DFT results

cubic Cr$_{23}$C$_6$ [Fm$\bar{3}$m, #225] by LDA -> μ$_{spin}$(Cr) 0.00 μB
La2S3 [Pnma] by vdW-DF3-opt2 -> longitudinal sound speed c$_l$ 4.97 km s⁻¹, transverse sound velocity 2.70 km s⁻¹, characteristic Debye temperature Θ 308 K [experiment: Debye temperature 317 K (α)]
monoclinic AuTeI [P2$_1$/c, #14] by r2SCAN+D3 -> computed band gap 1.1 eV [experiment: optical gap 0.9 eV (approximate value, spectral reflectance)]
zinc-blende beryllium telluride by r2SCAN+D4 -> unit cell dimension a 5.636 angstrom [experiment: a = 5.59 Å (zincblende)]
tetragonal NiMn [P4/mmm, #123] by HSEsol -> E$_{form}$ -0.4 eV atom⁻¹
Fe$_4$CaSb$_{12}$ skutterudite by optB86b-vdW -> V/N 22 Å³ per atom
Li2CdGeS4 [Pmn21] by RPBE -> V/N 23 Å³ per atom [experiment: volume 21.10 Å³/atom (296 K, diffraction)]
rhombohedral Sn$_2$Co$_3$S$_2$ [R$\bar{3}$m, #166] by LAK -> unit cell dimension a 5.546 angstrom, lattice parameter c 13.728 angstrom [experiment: a = 5.375 Å (shandite, X-ray diffraction)]
stibnite antimony sulfide [Pnma, #62] by revPBE (remark: it relaxed far from the starting structure) -> E$_{form}$ -0.2 eV atom⁻¹ [experiment: formation enthalpy -151.4 kJ/mol, or -0.3138 eV/atom (stibnite, 298.15 K)]
triclinic BaPdI$_4$O$_{12}$ [P1, #1] by SCAN -> E$_{form}$ -0.8 eV atom⁻¹
tetragonal Mn$_7$SiO$_{12}$ [I4$_1$/acd, #142] by B3LYP -> μ$_{spin}$(Mn) 4.25 μB
skutterudite Ru$_4$CeSb$_{12}$ by r2SCANh -> net magnetic moment μ 0.0 Bohr magnetons per atom